DFT results

Crystal	Symmetry	System	experiment	Method	Workfunction [eV]
BaCu(0001) slab	P6$_{3}$/mmc	-	BaCu (P63/mmc): work function = 2.5 eV	PBE	2.42
inverse perovskite La$_{3}$SnN(110) slab	-	-	-	r2SCAN+rVV10	2.39
tetragonal PtO(110) slab	-	-	-	r2SCAN+rVV10	6.23
LiAc2Rh3	R-3m	(10-11) surface	-	r2SCAN	2.72
HfZr2	C2/m	(100) surface	-	r2SCAN	3.50
Nb$_{3}$Sb$_{4}$Te$_{3}$(411) slab	Im$\bar{3}$m	-	-	r2SCAN	4.49
NaLa$_{2}$H$_{2}$S$_{2}$(01$\bar{1}$5) slab	R$\bar{3}$m	-	-	r2SCAN	2.84
LaGa$_{2}$(10$\bar{1}$1) slab	P6/mmm	-	-	PBE	3.62
SrPd5	P6/mmm	(21-31) surface	-	r2SCAN	4.17
BaPd3	Pm-3m	(210) surface	-	PBE	3.13
ScMgAu$_{2}$(110) slab	Fm$\bar{3}$m	-	-	r2SCAN+rVV10	3.90
Hf2S	P-3m1	(01-11) surface	-	r2SCAN	3.62
LaAl2Ge2	P-3m1	(10-12) surface	-	PBE	4.01
Pd$_{5}$GaP(101) slab	P4/mmm	-	-	r2SCAN	4.48
TiFeRuSi(100) slab	F$\bar{4}$3m	no spin	-	r2SCAN	3.56
CaLuAg2	Fm-3m	(110) surface	-	r2SCAN	3.15